DFT results

DFT-HSE06 predicts that a 2D sheet of ScBiSe2Te (bilayer, parallel stacking, Te over Sc) (remark: doubtful) has an ionization potential of 6.6 eV.

PET-MAD-S 1.6 (machine-learned potential) gives Mo6IrPt (Pm-3) (superlattice period 1 + 1) an elastic Debye temperature of 322.5 K.

MS2 predicts that CsSnClIBr (P4/mmm) (superlattice period 1 + 1) (remark: doubtful: it includes the strain energy of another functional's geometry) has a formation energy of -1.3 eV/atom.

DFT-PBE predicts that Cs2CdPbCl6 (Fm-3m) has a calculated band gap of 2.5 eV.

DFT-PBE predicts that a sheet of WSSe (remark: doubtful) has an electron affinity of 3.1 eV.

r2SCAN+D3(BJ)-ATM gives a 2D sheet of Y2Te2Se (bilayer, parallel stacking, Te over Y) a calculated smallest direct gap of 1.843 eV.

DFT (LDA) gives PtTeSe (P3m1) a density of states within about 0.4 eV of the Fermi level of 0.330 states/eV per atom.

DFT-PBEsol gives B2 MgLi a lattice constant a of 3.409 Å, a density of 1.309 g/cm³, a mean distance to the nearest neighbour of 2.952 Å and a mean distance from Li to its 8 nearest neighbours of 2.952 Å.

MACE-MPA-0+D3(BJ) (machine-learned potential) gives SrTiO3 (P4mm) a formation energy of -3.4 eV/atom. Experimentally, SrTiO3 (Pm-3m) has a formation enthalpy of -398.9 kcal/mol.

DFT (LDA) predicts that hexagonal ZnSe has a formation energy of -0.7 eV/atom. When ZnSe (F-43m) is measured, the formation enthalpy is -170 kJ/mol (give or take 0.022, at room temperature, by oxide-melt solution calorimetry).

DFT-PBEsol gives 4H-ZnS (P6_3mc) a lattice constant a of 3.787 Å, a lattice constant c of 12.40 Å, a density of 4.204 g/cm³, a mean distance to the nearest neighbour of 2.320 Å and a mean distance from S to its 4 nearest neighbours of 2.321 Å. In experiments on it, a = 3.814, c = 12.46 Å (4H). In experiments on ZnS (wurtzite, P63mc), the density is 4.102 g/cm³.

AM05 predicts that PtNiGeSi (Pm) has a density of states within about 0.4 eV of the Fermi level of 0.278 states/eV per atom.

rev-vdW-DF2 gives a 2D sheet of GeBiSbTe4 a formation energy of -0.1 eV/atom.

DFT-PBEsol gives RbNaLi2Se4 (P-6m2) (superlattice period 1 + 1) an electron effective mass of 0.54 m_e.

PBE+D3(BJ) gives a 2D sheet of ZrCl (bilayer, parallel stacking, Cl over Zr) (remark: doubtful) a density of states within about 0.2 eV of the Fermi level of 0.243 states/eV per atom.

PBE+D3(BJ) gives NbMoSe2S2 (P3m1) (2 + 2 superlattice) a formation energy of -0.9 eV/atom.

RPBE predicts that ZrSnSe2S2 (P3m1) (superlattice period 2 + 2) has a hole mass (harmonic mean over directions) of 0.346 m_e.

EAM (force field) gives CoNiCu2 (P4mm) a bulk modulus of 137 GPa.

DFT-r2SCAN gives a 2D sheet of MoSTe a calculated band gap of 1.3 eV.

LDA (VWN) predicts that MoVSe4 (P-6m2) has a magnetic moment of 0.1 μB/atom.

DFT-r2SCAN gives BaLaAl4 (P6/mmm) a density of states within about 0.4 eV of the Fermi level of 0.650 states/eV per atom.

DFT-PBEsol predicts that Fe2PdNi (P4/mmm) has a formation energy of 0.0 eV/atom.

DFT-PBEsol predicts that K2SnGeSb2 (P3m1) (1 + 1 superlattice) has a volume of 34 Å³/atom.

DFT-PBE gives Bi2AlRuO6 (R3) (1 + 1 superlattice) a magnetic moment of 0.1 μB/atom.

PET-OMat-S (machine-learned potential) gives Cs2IBr (Pmma) (4 + 4 superlattice) a volume of 47 Å³/atom.

DFT-PBE predicts that AlInGaP2As (Pmm2) (superlattice period 1 + 1) has a mean distance from Al to its 4 nearest neighbours of 2.433 Å.

DFT-r2SCAN gives a 2D sheet of NbSe2 (remark: doubtful: it includes the strain energy of another functional's geometry) a formation energy of -1.0 eV/atom.

DFT (LDA) predicts that SnNi3 (Pmmn) has a volume of 12 Å³/atom. When SnNi3 (Fm-3m) is measured, the volume is 13.37 Å³/atom (diffraction).

DFT-PBEsol gives SrGa2 (I4_1/amd) a density of states within about 0.4 eV of the Fermi level of 0.559 states/eV per atom.

GFN1-xTB (tight binding) gives AlGaPAs (Pmm2) (superlattice period 3 + 3) a volume of 22 Å³/atom.

EAM (force field) predicts that Fe6NiPt (P4/mmm) (superlattice period 1 + 1) (remark: doubtful: it relaxed to a cell whose proportions differ from the given one's by over 8%) has a bulk modulus of 193 GPa.

PET-MAD-S 1.6 (machine-learned potential) gives ZrTiMo2N4 (Pmm2) (superlattice period 1 + 1) a bulk modulus of 244 GPa.